Formula & Symmetry & experimental value & Method & Remark & Result \\
\hline
monoclinic LiCm2RuO6 & P21/c, #14 & - & r2SCAN & - & Cm-site μ_spin magnitude (incl. SO coupling) 6.12 Bohr magnetons; abs(m_spin) on Ru (SOC) 1.47 Bohr magnetons; total spin moment (SOC included) 10.68 μB per formula unit \\
monoclinic AlCr2V6 & C2/m, #12 & - & r2SCAN & - & C46 13.3 GPa \\
YAgF4 & P4/mmm & - & r2SCAN & - & shear elastic modulus 32.1 GPa; elastic modulus (E) 85.9 GPa; transverse contraction ratio 0.34; crystal density 5.31 g/cm³; bulk modulus B 86.9 GPa; universal anisotropy index A^U 0.89 \\
orthorhombic Zn4Zr & Imma, #74 & - & r2SCAN & - & principal EFG component V_zz at the Zr site -5.13 ×10²¹ V/m²; quadrupole asymmetry parameter for zirconium 0.09; size of the Zr NMR quadrupolar coupling C_Q 21.8 MHz; highest ν_NQR(Zr) 6.53 MHz \\
monoclinic KTb(C2O4)(SO4)·H2O & P21/c, #14 & - & HSE06 & 4f levels left out & calculated band-gap energy 5.06 eV \\
tetragonal CuAgTl2Cl6 & I4/mmm, #139 & - & r²SCAN+rVV10 & - & formation energy -0.94 eV/atom \\
monoclinic ReMgEu2O6 & P21/c, #14 & - & r2SCAN & - & J_s 1.45 T; spin polarization of the density of states at the Fermi level 100 % \\
LaPtGa2Si & I4mm & - & r2SCAN & - & shear elastic modulus 50.7 GPa; elastic modulus (E) 130 GPa; transverse contraction ratio 0.29; crystal density 8.54 g/cm³; bulk modulus B 101 GPa; universal anisotropy index A^U 0.14 \\
tetragonal Co2NdSi2 & I4/mmm, #139 & volume 15.54 Å³/atom (diffraction) & r2SCAN & - & mean atomic volume 15.3 Å3/atom \\
triclinic OsY6I10 & P-1, #2 & - & r²SCAN+rVV10 & - & electron band mass 8.10 m0 \\
PbZnVO4(OH) & Pnma & - & r2SCAN & - & vanadium 3d occupation number per atom 2.9; band center ε_3d − E_VBM of occupied V states -3.39 eV; oxygen 2p occupation number per atom 4.9; band center ε_2p − E_VBM of occupied O states -2.73 eV; hydrogen 1s occupation number per atom 0.3; band center ε_1s − E_VBM of occupied H states -6.35 eV \\
rhombohedral CoFe3Si4 & R3, #146 & - & r2SCAN & - & minimum Co–Si interatomic distance 2.26 angstrom; minimum Fe–Si interatomic distance 2.27 angstrom \\
orthorhombic Zn3RhSc4 & Pmmm, #47 & - & r2SCAN & - & plasma frequency ω_p 4.31 eV; root mean square (RMS) electron velocity on the Fermi surface 4.34 ×10⁵ m/s; ρλ 12.2 ×10⁻¹⁶ Ω m²; minimum plasma frequency 3.72 eV; maximum plasma energy ħω_p 4.90 eV; ρλ along the most favorable axis 10.1 ×10⁻¹⁶ Ω m² \\
orthorhombic CrVB4 & Immm, #71 & - & r2SCAN & - & vanadium 3d occupation number per atom 3.9; vanadium 3d band centre (filled states only, Fermi level at zero) -3.06 eV; chromium 3d occupation number per atom 5.0; chromium 3d band centre (filled states only, Fermi level at zero) -2.93 eV; boron 2p occupation number per atom 2.6; boron 2p band centre (filled states only, Fermi level at zero) -6.00 eV \\
monoclinic Na2CoN4O12 & P21/c, #14 & - & r²SCAN+U & - & m(Co) 2.59 Bohr magnetons \\
hexagonal Ta5Ge3C & P63/mcm, #193 & - & r2SCAN & - & shear elastic modulus 115 GPa; elastic modulus (E) 293 GPa; transverse contraction ratio 0.27; crystal density 13.9 g/cm³; bulk modulus B 215 GPa; universal anisotropy index A^U 0.10 \\
LiTi2N3 & Immm & - & r2SCAN & - & energy above the convex hull 0.0 meV atom⁻¹; cohesive energy per atom 5.83 eV/atom; crystal density 4.31 g/cm³ \\
vacancy-ordered double perovskite PdCs2Br6 & - & - & r²SCAN+rVV10 & - & average net Bader charge per Cs atom 0.84 e; average net Bader charge per Pd atom 0.72 e; average net Bader charge per Br atom -0.40 e \\
monoclinic Bi2Rh3La & P21/m, #11 & - & r2SCAN & - & density of electronic states at ε_F 0.58 per eV per atom \\
rhombohedral Ti5La4Ba2O18 & R3m, #160 & - & r2SCAN & - & titanium 3d occupation number per atom 2.0; band center ε_3d − E_VBM of occupied Ti states -3.00 eV; oxygen 2p occupation number per atom 4.9; band center ε_2p − E_VBM of occupied O states -2.01 eV \\
tetragonal AuCuPd6 & P4/mmm, #123 & - & r2SCAN & - & J_s 0.082 T; spin polarization of the density of states at the Fermi level -13 % \\
P2NHF4 & P21/c & - & r²SCAN+rVV10 & - & conduction-band density-of-states effective mass 3.3 m0; N_c at room temperature 1.5e+20 cm⁻³; energy difference between the first and second conduction bands 0.00 eV; effective mass (holes) 4.9 m0; hole DOS effective mass 5.4 m0; N_v at room temperature 3.1e+20 cm⁻³ \\
tetragonal Co2YB2 & I4/mmm, #139 & - & r2SCAN & - & average net Bader charge per Y atom 1.77 e; average net Bader charge per Co atom -0.23 e; average net Bader charge per B atom -0.65 e \\
Fe2Rh5Cu & I4/mmm & - & HSE06 & - & calculated band-gap energy 0.00 eV \\